DFT results

AlB2-type VB2 (P6/mmm) by PBE+D3 → elastic stiffness coefficient c33 518 GPa, elastic stiffness coefficient c44 251 GPa, elastic stiffness coefficient c66 301 GPa
dysprosium sesquioxide (Ia-3), geometry optimized with r2SCAN by HISS (remark: 4f levels left out) → computed direct band gap 6.29 eV; vs lab value: band gap 4.9 eV (optical edge)
D019 Mg0.75Cd0.25 by B3LYP → cell length a 6.345 angstrom, lattice parameter c 5.094 angstrom; vs lab value: a = 6.273, c = 5.08 Å (hexagonal)
α-pentatantalum trisilicide (I4/mcm) by vdW-DF2 → cell length a 6.653 angstrom, lattice parameter c 12.132 angstrom; vs lab value: a = 6.516, c = 11.873 Å (α, Cr5B3 type)
Bi7O5F11 (C2) by PBEsol → computed band-gap energy 3.92 eV; vs lab value: band gap 4.05 eV (UV-vis diffuse reflectance)
CsCu2I3 (Cmcm) by PBEsol → cell length a 10.060 angstrom, lattice parameter b 13.068 angstrom, lattice parameter c 6.090 angstrom; vs lab value: a = 10.548, b = 13.172, c = 6.097 Å (diffraction, on the paper's own axes)
ureyite (CrNaSi2O6) by r2SCAN+D4 → G (polycrystalline average) 81.1 GPa, E (polycrystalline average) 203 GPa, polycrystalline Poisson's ratio ν 0.250, elastic stiffness coefficient c11 238 GPa, elastic stiffness coefficient c12 94.9 GPa, elastic stiffness coefficient c13 61.6 GPa
Na2Be4B4O11 (P1) by BEEF-vdW → cell length a 8.934 angstrom, lattice parameter b 12.928 angstrom, lattice parameter c 15.406 angstrom, angle between the b and c axes 89.99 deg, unit-cell angle β 89.98 deg, interaxial angle gamma 69.71 deg
PdCs2Se8 (I41/acd) by HSE06+D3 → computed direct band gap 2.09 eV
TiBi12O20 (I23) by optB86b-vdW → elastic stiffness coefficient c33 126 GPa, elastic stiffness coefficient c44 25.6 GPa, elastic stiffness coefficient c66 25.6 GPa; vs lab value: C44 25 GPa (295 K, piezoelectric resonance)
Tl6SI4 (P4/mnc), on the r2SCAN+rVV10 structure by an optimally tuned hybrid with spin-orbit coupling → computed band-gap energy 2.19 eV; vs lab value: band gap 2.04 eV (direct)
hcp elemental magnesium by SCAN → elastic stiffness coefficient c33 64.6 GPa, elastic stiffness coefficient c44 21.0 GPa, elastic stiffness coefficient c66 21.9 GPa; vs lab value: C33 61.7 GPa (single crystal, 298 K, adiabatic, ultrasonic pulse), C44 16.4 GPa (hcp, single crystal, 300 K), C66 17.38 GPa (hcp, 240 K)
Heusler MnFe2Si by LDA → spin magnetic moment μS on the iron atom 0.44 μB, spin magnetic moment μS on the manganese atom 2.29 μB; vs lab value: ordered moment 2.3 μB (L2_1 full Heusler, for Mn, neutron diffraction)
cubic aluminium antimonide by revPBE+D3 → V/N 28.6 A^3/atom; vs lab value: volume 28.86 Å³/atom (diffraction)
Li2SO4·H2O (P21) by r²SCAN → cohesive energy (Ec) 4.24 eV atom⁻¹
InSmBa2Se5 (Cmc21), structure relaxed with r2SCAN+rVV10 by r2SCAN0 (remark: 4f levels left out) → computed band-gap energy 2.88 eV
enargite-type copper(I) tetrathiophosphate by r²SCAN → formation energy per atom -0.37 eV atom⁻¹
GdMnO3 (Pnma) by r2SCAN+D4 → formation energy per atom -3.03 eV atom⁻¹
Tl3AsSe3 (R3m) by B3LYP, Reuss's bound, as under hydrostatic pressure (remark: it relaxed far from the starting structure) → compression modulus 4 GPa
Co2Sc (Fd-3m) by B3LYP → V/N 15.1 A^3/atom; vs lab value: volume 13.63 Å³/atom (diffraction)
tetragonal scheelite BiVO4 (I41/a), on the r2SCAN structure by PBEsol with ACBN0's U's → computed band-gap energy 2.40 eV
α-disodium molybdate by PBE+U (remark: of the electrons alone, at long wavelengths) → refractive index 1.70, birefringence 0.000; vs lab value: refractive index 1.714
titanium aluminium carbide 312 MAX phase by revPBE → longitudinal sound speed 8.75 km s⁻¹, transverse sound velocity 5.47 km s⁻¹, Debye temperature θD 762 K; vs lab value: longitudinal speed of sound 8.88 km/s (polycrystal, ultrasonic pulse-echo), transverse speed of sound 5.44 km/s (polycrystal, ultrasonic pulse-echo), Debye temperature 760 K (from elastic constants, elastic measurements)
Au2Sc (I4/mmm) by r2SCAN+D3 → formation energy per atom -0.89 eV atom⁻¹; vs lab value: formation enthalpy -250.2 kJ/mol, or -0.8644 eV/atom (high-temperature direct synthesis calorimetry)
CsGeI3 (R3m), on the r2SCAN+rVV10 structure by CAM-B3LYP → computed band-gap energy 3.42 eV; vs lab value: band gap 1.6 eV
cubic caesium lead chloride (Pm-3m) by MS2 → cell length a 5.659 angstrom; vs lab value: a = 5.605 Å (perovskite, high-temperature form, above 47 C)
tantalum nickel sulfide (Cmcm) by optB88-vdW → V/N 19.9 A^3/atom
thallium monochloride (Pm-3m) by SCAN → compression modulus 29 GPa; vs lab value: bulk modulus 23.5 GPa
Pb7Bi4Se13 (C2/m) by HSE06 → V/N 29.8 A^3/atom; vs lab value: volume 28.80 Å³/atom (300 K, diffraction)
copper iron disulfide (I-42d) by r²SCAN (remark: in its own antiferromagnetic order) → net spin moment 0.00 μ_B/atom
C40 CrSi2 (P6222) by HSEsol → computed direct band gap 1.60 eV; vs lab value: smallest direct gap 0.67 eV (optical absorption)
stephanite (Ag5SbS4) by PBE → cell length a 7.729 angstrom, lattice parameter c 9.223 angstrom; vs lab value: a = 7.84, b = 12.47, c = 8.54 Å (diffraction, on the paper's own axes)